Formula  Space group  Method  Estimated energy of Ce³⁺'s lowest 4f-5d absorption [eV]
Cs2NaYI6  P21/c  PBEsol ΔSCF, scaled to measurement  3.39